Calculated properties

Calculations on ZnGeSe2 (space group R-3m) with PET-MAD-S 1.6 (machine-learned potential) yield an average volume per atom of 20.5 Å^3/atom.
Calculations on scheelite-type potassium pertechnetate (pressure: 6 GPa) with r²SCAN yield an average volume per atom of 14.5 Å^3/atom. In experiments on KTcO4 (I41/a) at ambient pressure, the volume is 16.99 Å³/atom (diffraction).